When half-Heusler niobium iron antimonide is calculated with DFT (LDA), the net magnetic moment is 0.00 μB/atom.
When Na₂Te (sodium telluride) (Fm-3m) (on the r2SCAN+rVV10 structure) is calculated with G0W0 and the Bethe-Salpeter equation, for the lowest exciton, which may be dark or indirect, the calculated optical gap is 3.76 eV.
When half-Heusler GdPdBi is calculated with BEEF-vdW, the volume is 26.8 Å³/atom.
We ran revPBE+D3 on Ce₃Pd₃Bi₄ (I-43d) and found that its longitudinal speed of sound is 3.62 km/s, its transverse speed of sound is 1.94 km/s and its Debye temperature is 223 K.
We ran r2SCAN0 on defect chalcopyrite zinc thiogallate (I-4) and found that its calculated band gap is 4.60 eV.
We ran BEEF-vdW on inyoite (CaB₃O₃(OH)₅·4H₂O) and found that its formation energy is -1.50 eV/atom.
When ReB₄ (rhenium tetraboride) (P6₃/mmc) is calculated with DFT (r2SCAN), the volume is 8.0 Å³/atom.
When chalcopyrite lithium gallium telluride is calculated with r2SCANh, the lattice constant a is 6.370 Å and the lattice constant c is 11.804 Å. Experimentally, it has a = 6.338, c = 11.701 Å (chalcopyrite, 300 K, powder XRD).
When Na₃VB₆O₁₃ (P2₁2₁2₁) is calculated with DFT-PBE (remark: it relaxed far from the starting structure), the lattice constant a is 7.775 Å, the lattice constant b is 10.346 Å and the lattice constant c is 12.883 Å. Measurements on Na3VB6O13 (P212121) find a = 7.736, b = 10.188, c = 12.57 Å (273 K, diffraction, on the paper's own axes).
We ran BEEF-vdW on BaSnS₂ (P2₁/c) and found that its volume is 31.0 Å³/atom. Experiment gives BaSnS2 (P21/c) a volume of 28.57 Å³/atom (diffraction).
We ran hybrid DFT (HSE06) on rhombohedral CsGeBr3 (R3m) and found that its lattice constant a is 8.017 Å and its lattice constant c is 10.217 Å. In experiments on it, a = 7.899, c = 9.998 Å (powder X-ray diffraction).
We ran r2SCAN0 on monoclinic gallium telluride (C2/m) (remark: the highest of several in any direction) and found that its LO phonon at Γ is 284 cm⁻¹.
When cubic strontium fluoride is calculated with DFT-PBEsol, the formation energy is -3.96 eV/atom. Experimentally, it has a formation enthalpy of -1217 kJ/mol, or -4.204 eV/atom (298.15 K).
When KSbSe2 (P-1) is calculated with hybrid DFT (HSE06), the calculated least direct gap is 1.99 eV.
We ran r2SCAN+rVV10 on CrOCl (chromium(III) oxychloride) (Pmmn) and found that its bulk modulus is 50 GPa. When CrOCl (Pmmn) is measured, the bulk modulus is 29 GPa (orthorhombic FeOCl-type layered ambient phase, single crystal, single-crystal x-ray diffraction in diamond anvil cell).
We ran r2SCAN0 on rocksalt strontium oxide (on the r2SCAN structure) and found that its calculated band gap is 5.85 eV. Measurements on it find a band gap of 5.8 eV.
When In₄Se₃ (tetraindium triselenide) (Pnnm) is calculated with BLYP (remark: it relaxed far from the starting structure), the longitudinal speed of sound is 2.08 km/s, the transverse speed of sound is 1.26 km/s and the Debye temperature is 123 K. Experiment gives it a longitudinal speed of sound of 3.15 km/s (polycrystal, ultrasonic measurement), a transverse speed of sound of 1.81 km/s (polycrystal, ultrasonic measurement) and a Debye temperature of 198 K (from elastic constants, ultrasonic pulse-echo).
When Tl₂Te (thallium(I) telluride) (C2/c) is calculated with BEEF-vdW, the formation energy is -0.33 eV/atom. Experimentally, it has a formation enthalpy of -80.3 kJ/mol (298 K).
When antifluorite beryllium carbide is calculated with BEEF-vdW, the elastic constant C33 is 585 GPa, the elastic constant C44 is 214 GPa and the elastic constant C66 is 214 GPa.
We ran G0W0@r2SCAN on Pb3O4 (P42/mbc) (on the r2SCAN structure) and found that its calculated band gap is 2.51 eV. Experiment gives it a band gap of 2.25 eV (red lead).
When EuTiO₃ (ETO) (Pm-3m) is calculated with r2SCANh, the isotropic shear modulus is 122 GPa, the isotropic Young's modulus is 303 GPa, the isotropic Poisson's ratio is 0.249, the elastic constant C11 is 373 GPa, the elastic constant C12 is 115 GPa and the elastic constant C13 is 115 GPa. Experimentally, EuTiO3 (Pm-3m) has a Young's modulus of 280 GPa (from the resonant ultrasound elastic moduli of Li et al.), a C11 of 307.2 GPa (cubic perovskite, single crystal, 288 K, resonant ultrasound spectroscopy) and a C12 of 107.1 GPa (at 288 K, by resonant ultrasound spectroscopy, on a single crystal).
When BaV₆O₁₁ (P6₃/mmc) is calculated with revPBE+D3, the volume is 10.7 Å³/atom.
We ran vdW-DF-cx on YNi₂B₂C (yttrium nickel borocarbide) (I4/mmm) and found that its longitudinal speed of sound is 6.93 km/s, its transverse speed of sound is 3.53 km/s and its Debye temperature is 530 K. In experiments on it, the Debye temperature is 525 K (body-centred tetragonal borocarbide, single crystal, from elastic constants, resonant ultrasound spectroscopy).
When wurtzite gallium nitride (P6₃mc) is calculated with hybrid DFT (HSE06), the electronic permittivity is 5.13. Measurements on it find an electronic permittivity of 5.4 (wurtzite).
When A15 Zr₃Au (Pm-3n) is calculated with PET-MAD (a learned potential that was trained on r2SCAN), at its own relaxed structure and not DFT's, the formation energy is -0.37 eV/atom.
When half-Heusler zirconium nickel tin (F-43m) is calculated with BLYP, the formation energy is -0.64 eV/atom.
When α-Sm (R-3m) is calculated with MS2, the lattice constant a is 3.587 Å and the lattice constant c is 25.853 Å. Measurements on it find a = 3.62, c = 26.249 Å (rhombohedral, Sm type, hexagonal axes).
We ran HSE06 with spin-orbit coupling on LiBa₄Ga₅Se₁₂ (P-42₁c) (on the r2SCAN+rVV10 structure) and found that its calculated least direct gap is 2.80 eV.
We ran DFT (r2SCAN) on alpha-MnAs (P63/mmc) and found that its lattice constant a is 3.749 Å and its lattice constant c is 5.711 Å. In experiments on MnAs (P63/mmc), a = 3.72, c = 5.7 Å (NiAs type).
We ran revPBE+D3 on Pd2TiIn (Fm-3m) and found that its net magnetic moment is 0.00 μB/atom.
When manganese titanate-I is calculated with BLYP, the spin moment of Mn is 3.94 μB. In experiments on it, the ordered moment is 4.55 μB (powder, for Mn, 4.2 K, neutron diffraction).
When rock-salt NbC (Fm-3m) is calculated with revTPSS, the volume is 11.2 Å³/atom. In the lab, it shows a volume of 11.16 Å³/atom (diffraction).